Simulation summary

GaBNP (P3m1) | MACE-MPA-0 (machine-learned potential) | bulk modulus B0: 104 GPa
vacancy-ordered double perovskite Cs2SnCl6, at a pressure of 2 GPa | WC | calculated electronic band gap: 2.45 eV; vs measured: Cs2SnCl6 (Fm-3m) at ambient pressure: optical gap = 4.66 eV (diffuse reflectance)
PtNiGe (P63/mmc, hexagonal) | LDA | density of states within about 0.2 eV of the Fermi energy: 0.633 states/eV per atom
α-MgH2 (P42/mnm) | PBE | cell volume per atom: 10.3 Å^3/atom; vs measured: volume = 10.27 Å³/atom (diffraction)